We ran PBE+D3(BJ) on Cu2Sn3CdO6 in P4mm, #99 (ε_biax = -2.25% in the (001) plane) and found that its magnetization M is 0.01 Bohr magnetons per atom. Experimentally, SnO (P4/nmm) has a volume of 17.48 Å³/atom (diffraction). When alpha-SnO is calculated with LDA, the atomic volume is 16.9 Å³ per atom. We ran LDA on Pd3FeB2 in Fmm2, #42 (remark: not the ground state) and found that its DOS within ~0.2 eV of EF is 0.704 states/eV per atom, its spin polarization near EF is -43.69 % and its maximum atom-resolved spin moment is 2.532 Bohr magnetons. We ran PBEsol on Al4PtCo2 in Cm, #8 (same cell size and shape as Co2NiAl4) and found that its DOS within ~0.2 eV of EF is 0.501 states/eV per atom, its spin polarization near EF is -11.32 % and its maximum atom-resolved spin moment is 0.343 Bohr magnetons. When a two-dimensional crystal of Sn2Pb2I7Br (+4% in-plane biaxial strain) is calculated with LDA (remark: doubtful), the electron affinity (EA) is 4.69 eV. We ran PBE on LiZnPS4 in I-4 (at 0.5 GPa) and found that its C33 is 45.59 GPa, its C44 is 22.80 GPa, its Poisson's ratio (Hill) is 0.289, its speed of sound (longitudinal, polycrystalline) is 4.557 km/s, its transverse elastic wave velocity in the polycrystal is 2.484 km/s and its θD from the mean sound velocity is 296.1 K. We ran PBE+D3 on Si2CO6 in C2 (-1.2% uniaxial strain along [010]) and found that its hole effective mass mh* harmonically averaged over directions is 2.905 m₀. We ran PBEsol on W2Ta3C5 in C2/m, #12 and found that its DOS within ~0.2 eV of EF is 0.354 states/eV per atom.